Calculated properties

| formula | space group | case | functional | remark | result | measured |
|---|---|---|---|---|---|---|
| PtCl3I | #12 | biaxial ε_∥ = -1.2%, (001) plane | rVV10 | - | unit-cell parameter a 11.00 Å; lattice parameter b 7.558 Å; length of lattice vector c 7.961 Å; calculated density 5.633 g cm⁻³; mean nearest-neighbour distance 2.451 Å; d_min(Cl–first shell) 2.373 Å | - |
| HgSn4SeTe4 | #107 | using the PbSn4SeTe4 cell parameters | r2SCAN | doubtful: the cells may differ in a second way, such as a distortion that only some of them made, so their differences needn't come from the stated change; without LO-TO splitting | ω_max(Γ) 145 cm^-1 | - |
| alpha-cadmium sulphate | #31 | at 2 GPa | SCAN+rVV10 | - | volume 11.7 Å^3/atom | CdSO4 (Pmn21) at ambient pressure: volume 12.12 Å³/atom (diffraction) |
| CsAgF5 | #12 | - | r2SCAN+D3(BJ) | - | volume 17.5 Å^3/atom | - |
| AlB5N6 | R3 | - | HSE06+BSE | - | refractive index at λ = 589 nm from the Bethe–Salpeter equation 2.099 | - |
| NaVCl3 | #194 | - | r2SCAN | not the ground state; without LO-TO splitting | ω_max(Γ) 350 cm^-1 | - |
| HfTa2O4 | I41/amd | - | HSE06 | - | ΔH_f -2.06 eV atom⁻¹ | - |
| Au2InAlTe4 | #82 | - | HSE06 | - | average electron effective mass 0.05 m_e | - |
| CsVTe3 | #20 | - | PBEsol | - | D(E) averaged from about 0.2 eV below to about 0.2 eV above E_F 0.288 states/eV per atom; VRH shear modulus G 10.33 GPa; VRH Young's modulus 26.25 GPa; isotropic Poisson ratio (VRH) 0.270; longitudinal sound speed in the polycrystalline material 2.377 km/s; transverse elastic wave velocity in the polycrystal 1.333 km/s | - |
| GaAl3P2As2 | Amm2 | at 2 GPa | PET-OMat-S (machine-learned potential) | - | Tr(κ_L)/3 at room temperature 35.98 W m-1 K-1; isotropic average of the lattice thermal conductivity tensor at room temperature in the absence of isotopic disorder 36.61 W m-1 K-1 | - |
| TiNbZr4Zn6 | #139 | - | OFR2 | doubtful: it includes the strain energy of another functional's geometry | TiZr2Zn3–NbZr2Zn3 mixing energy (P4/mmm endmembers as reference) 9.720 meV/atom | - |
| NbFeAs | #216 | - | r2SCAN | - | average electron effective mass 0.31 m_e | - |
| CsRhTe2 | #166 | - | PBEsol | doubtful | static dielectric constant 19.6 | - |
| LiLuSi2O6 | #148 | - | WC | - | volume 10.5 Å^3/atom | - |
| Al3NPAs | #44 | - | PBEsol | doubtful | harmonic mean of the directional hole effective masses 0.313 m_e | - |
| Ag2BaGeCl6 | #146 | - | LDA | doubtful: it includes the strain energy of another functional's geometry | ΔH_f -1.25 eV atom⁻¹ | - |